Computed values

Compound & Space group & System & Method & Remark & Result & expt. \\
\hline
trigonal Se & P3221 & at 4 GPa & PET-OMAD-S+D3(BJ) (machine-learned potential) & - & volume 20.8 Å³/atom & Se (P3121) at ambient pressure: volume 27.26 Å³/atom (diffraction) \\
orthorhombic tungsten trioxide & Cmcm & +0.8% biaxial strain parallel to (010) & DFT-PBE & - & volume 14.5 Å³/atom & unstrained WO3 (P21/c): volume 13.22 Å³/atom (diffraction) \\
hexagonal Pd3Mg2O8 & P6_3mc & - & DFT-PBEsol & - & electron effective mass 1.35 m_e & - \\
Ni3Ag3Sn2 & Pm & -0.8% uniaxial strain along [100] & PET-OMat-S (machine-learned potential) & - & volume 16.2 Å³/atom & - \\
TiRe & Cmmm & - & PET-OMat-S (machine-learned potential) & - & lowest optical phonon at the zone centre (negative if imaginary) 198.1 cm⁻¹ & - \\
monoclinic GeSi3O8 & C2 & +2% biaxial strain parallel to (001) & HSE06@PBE & - & computed band gap 6.50 eV & - \\
tetragonal ZnGeTe2 & P4/mmm & - & PET-OMat-S (machine-learned potential) & - & bulk modulus 46 GPa & - \\
orthorhombic Ag3Co & Pmm2 & - & SCAN & - & density of states within about 0.2 eV of the Fermi level 0.329 states/eV per atom; mean Fermi velocity 6.842 10⁵ m/s; spin polarisation near the Fermi level -28.32 %; largest spin moment on one atom 2.079 μB & - \\
Lu2InN3 & Immm & - & DFT-PBE & - & bulk modulus 171 GPa & - \\
orthorhombic BaGe6N8 & Imm2 & - & DFT-PBE & doubtful & hole mass (harmonic mean over directions) 1.255 m_e & - \\
orthorhombic FeCo & Cmmm & at 8 GPa & DFT-PBEsol & - & longest distance from Fe to its first shell of neighbours 2.396 Å; change in volume -3.414 % & - \\
orthorhombic AlInPAs & Pmm2 & +2% uniaxial deformation along [100], cell otherwise fixed & DFT-PBEsol & - & mean distance to the nearest neighbour 2.469 Å; shortest distance from As to its first shell of neighbours 2.470 Å; longest distance from As to its first shell of neighbours 2.621 Å & - \\